At the DFT (r2SCAN) level, double perovskite Sr₂CaMoO₆ shows a cell volume per atom of 13.8 A^3/atom. Experimentally, Sr2CaMoO6 (P21/c) has a volume of 13.79 Å³/atom (diffraction).

At the r2SCANh level, CuMg₂₈AuAl₂O₃₂ (Cmmm) shows a cell volume per atom of 9.4 A^3/atom.

According to DFT (r2SCAN), ThCu₄Ag (F4̄3m) has a cell volume per atom of 15.7 A^3/atom.

According to r2SCAN+rVV10, Bi24RhAs7S48 (P1) has a cell volume per atom of 25.2 A^3/atom.

At the DFT (r2SCAN) level, Cs₂Li₃GaO₄ (Ibam) shows a cell volume per atom of 14.9 A^3/atom.

According to r2SCAN+U, KBaFeO₃ (Cmce) has a cell volume per atom of 17.9 A^3/atom. Experiment gives it a volume of 17.81 Å³/atom (diffraction).

According to HSEsol, Cs₁₂Hg₁₁ZnSb₁₂Se₃₆ (Cm) has a cell volume per atom of 31.6 A^3/atom.

According to DFT (r2SCAN), V₄AlSnC₂ (P6̄m2) has a cell volume per atom of 12.6 A^3/atom.